## Hf$_2$N$_2$O [C2/c]
PBE0@PBE results
theoretical smallest valence-to-conduction band gap at the same k-point: 4.056 eV

## CdZnS$_2$ [P3m1], (11$\bar{2}$0) face, 7.9 Å film
PBE+D4 results
theoretical smallest valence-to-conduction band gap at the same k-point: 2.247 eV

## Al$_3$P$_2$As [Imm2], (010) face, 11.7 Å film
PBE results
theoretical smallest valence-to-conduction band gap at the same k-point: 1.659 eV

## TiSnS$_4$, slab model of the (110) surface, about 8 Å thick (on the ordered crystal's own axes)
HSE06 results
theoretical smallest valence-to-conduction band gap at the same k-point: 1.431 eV

## NbVO$_5$ [Cm], (010) face, 5.5 Å film
HSE06 results
theoretical smallest valence-to-conduction band gap at the same k-point: 3.463 eV

## HfZrS$_4$ [P2/m], two-dimensional (2D) nanosheet, 1 layer
PBE+D3(BJ) results
theoretical smallest valence-to-conduction band gap at the same k-point: 1.123 eV

## M'-type yttrium orthotantalate
HSE06@PBE results
theoretical smallest valence-to-conduction band gap at the same k-point: 6.371 eV
measured: YTaO4 (C2/c): optical gap 5.0 eV (single crystal, absorption edge from Tauc plots of polarized transmittance)

## CaAl$_2$Si$_2$, slab model of the (11$\bar{2}$0) surface, about 8 Å thick, with Sr for the outermost Ca
HSE06 results
theoretical smallest valence-to-conduction band gap at the same k-point: 1.062 eV

## gallium monophosphide, slab model of the (110) surface, about 12 Å thick
HSE06@PBE results
theoretical smallest valence-to-conduction band gap at the same k-point: 2.492 eV

## titanium(IV) oxide, slab model of the (001) surface, about 9 Å thick
HSE06 results
theoretical smallest valence-to-conduction band gap at the same k-point: 4.352 eV

## MgZnSe$_2$, slab model of the (11$\bar{2}$0) surface, about 8 Å thick, with Te for the outermost Se
HSE06@PBE results
theoretical smallest valence-to-conduction band gap at the same k-point: 3.283 eV

## Mo$_2$Te$_3$S [Cm], two-dimensional (2D) nanosheet, 1 layer
HSE06@PBE results
theoretical smallest valence-to-conduction band gap at the same k-point: 1.583 eV

## InGaSe$_2$ [Cm]
HSE06@PBE results
theoretical smallest valence-to-conduction band gap at the same k-point: 1.157 eV

## zinc blende aluminium nitride
HSE06@PBE results
theoretical smallest valence-to-conduction band gap at the same k-point: 5.439 eV
measured: AlN (F-43m): smallest direct gap 5.93 eV (film, spectroscopic ellipsometry)

## LiH [Fm-3m], (110) surface, 8.5 Å film
HSE06 results
theoretical smallest valence-to-conduction band gap at the same k-point: 4.244 eV

## InSbSe3 [R3m]
r²SCAN+D4 results
theoretical smallest valence-to-conduction band gap at the same k-point: 0.607 eV
measured: InSbSe3 (Pnma): band gap 0.92 eV (optical measurement)

## Cd$_3$ZnSSe$_3$ [Cm]
HSE06@PBE results
theoretical smallest valence-to-conduction band gap at the same k-point: 1.573 eV

## Si$_2$Ge$_2$H, two-dimensional (2D) nanosheet, with Cl for the outermost H
HSE06@PBE results
theoretical smallest valence-to-conduction band gap at the same k-point: 1.313 eV

## GaInO$_3$ [R3c]
HSE06@PBE results
theoretical smallest valence-to-conduction band gap at the same k-point: 3.355 eV
measured: GaInO3 (β-Ga2O3 type, C2/m): band gap 3.3 eV (approximate)

## HfO2 [P42/nmc], (101) surface, 11.7 Å film
PBEsol results
theoretical smallest valence-to-conduction band gap at the same k-point: 4.336 eV
measured: bulk HfO2 (phase not stated): smallest direct gap 5.9 eV

## lanthanum copper oxyselenide [P4/nmm]
HSE03 results
theoretical smallest valence-to-conduction band gap at the same k-point: 2.493 eV
measured: band gap 2.8 eV (powder, diffuse reflectance absorption edge)

## KF [Fm-3m], (110) surface, 9.4 Å film
HSE06@PBE results
theoretical smallest valence-to-conduction band gap at the same k-point: 6.640 eV
measured: bulk KF (Fm-3m): band gap 11.0 eV

## zinc monosulfide, slab model of the (10$\bar{1}$0) surface, about 10 Å thick
HSE06 results
theoretical smallest valence-to-conduction band gap at the same k-point: 3.534 eV

## PbSnO$_2$ [P4mm], two-dimensional (2D) nanosheet, 3 layers
HSE06@PBE results
theoretical smallest valence-to-conduction band gap at the same k-point: 0.963 eV

## Mg$_3$SSe$_2$ [P$\bar{3}$m1], (10$\bar{1}$0) face, 6.6 Å film
HSE06@PBE results
theoretical smallest valence-to-conduction band gap at the same k-point: 1.783 eV

## Sn$_2$BiSb$_3$Te$_8$ [Pm], two-dimensional (2D) nanosheet, 1 layer
rev-vdW-DF2 results
theoretical smallest valence-to-conduction band gap at the same k-point: 0.858 eV

## MgCdS$_2$ [R3m]
HSEsol results
theoretical smallest valence-to-conduction band gap at the same k-point: 2.829 eV

## PbSnSSe [R3m], (11$\bar{2}$0) face, 6.4 Å film
HSE06 results
theoretical smallest valence-to-conduction band gap at the same k-point: 1.247 eV

## CdHgSe$_2$ [P3m1], (11$\bar{2}$0) face, 8.8 Å film
HSE06 results
theoretical smallest valence-to-conduction band gap at the same k-point: 1.824 eV

## Ge$_5$Si [P3m1], (11$\bar{2}$0) face, 4.0 Å film, hydrogen-capped
PBE results
theoretical smallest valence-to-conduction band gap at the same k-point: 2.089 eV

## 4H-plumbous iodide [P6$_3$mc]
PBE0@PBE results
theoretical smallest valence-to-conduction band gap at the same k-point: 3.615 eV
measured: PbI2 (P63mc): band gap 2.44 eV (nanostructure, 27 nm, band-edge photoluminescence peak wavelength)

## Al2GaP2As [P3m1]
PBE results
theoretical smallest valence-to-conduction band gap at the same k-point: 1.532 eV